Calculated properties

At the GFN1-xTB (tight binding) level, GeTi3O8 (space group P312) shows an average volume per atom of 20.6 Å³/atom.
At the r2SCAN meta-GGA level, ordered Si1.5Ge0.5C (space group P3m1) (P = 15 GPa) shows an average volume per atom of 11.9 Å³/atom.
Experimentally, WN (P-6m2) has a volume of 10.23 Å³/atom (diffraction). According to PET-OMat-S (machine-learned potential), delta-WN (space group P-6m2) has an average volume per atom of 10.4 Å³/atom.
At the DFT (PBE) level, Sc3InGaN5 (space group I4mm) (under uniaxial strain of +1% in the [001] direction) shows an average volume per atom of 11.7 Å³/atom.
When unstrained Mo3P (I-42m) is measured, the volume is 14.46 Å³/atom (173 K, diffraction). According to PET-OMat-S (machine-learned potential), Mo3P (space group I-42m) (under uniaxial strain of -1.5% in the [001] direction) has an average volume per atom of 14.5 Å³/atom.
According to DFT (PBE), AuCuSb2 (space group P-3m1) has an average volume per atom of 22.0 Å³/atom.
At the GFN1-xTB (tight binding) level, ordered Sn0.4Ge0.3Si0.3 (space group Imm2) (under uniaxial strain of +1.5% in the [001] direction) shows an average volume per atom of 26.9 Å³/atom.
At the r2SCAN+D3(BJ) level, Ba3SrH6N2Se12 (space group P-6) (P = 8 GPa) shows an average volume per atom of 19.4 Å³/atom.